Simulation summary

| compound | symmetry | case | functional | volume [Å³/atom] | observed |
|---|---|---|---|---|---|
| Al2Sn2Se3S | Fmm2 | - | OFR2 | 25.0 | - |
| Mo2TaW2N5 | P3m1 | - | r²SCAN | 10.3 | - |
| SnSi4C | Imm2 | under 4 GPa pressure | PBEsol | 17.6 | - |
| ScCuSi | Cmcm | - | r²SCAN | 15.9 | - |
| Al4GaN3O3 | Pmm2 | - | LDA | 11.3 | - |
| SnGe5P6 | Cm | - | HSE06+D3(BJ) | 21.3 | - |
| niobium diboride | I4_1/amd | - | r²SCAN | 9.2 | - |
| Au3Ag | Pmm2 | under 1.5 GPa pressure | r2SCAN+SOC | 17.2 | - |
| Ga2AlAsN2 | P3m1 | - | r²SCAN | 14.4 | - |
| BaZrPt | P4/nmm | - | HSE06 | 29.0 | - |
| L10 TaIr | - | [100] axis strained uniaxially by +1% | r²SCAN | 15.9 | unstrained TaIr (Pmma): volume 15.47 Å³/atom (diffraction) |
| CaLaFe2C2 | Imma | - | HSEsol | 16.2 | - |
| NbW3 | Pm-3n | - | r²SCAN | 16.7 | - |
| CaMgIn | P4/nmm | under 2 GPa pressure | r2SCAN+SOC | 26.5 | - |
| Cs2SN2 | R-3m | - | BEEF-vdW | 31.8 | - |
| rock-salt barium telluride | - | - | r²SCAN | 44.1 | volume 42.62 Å³/atom (diffraction) |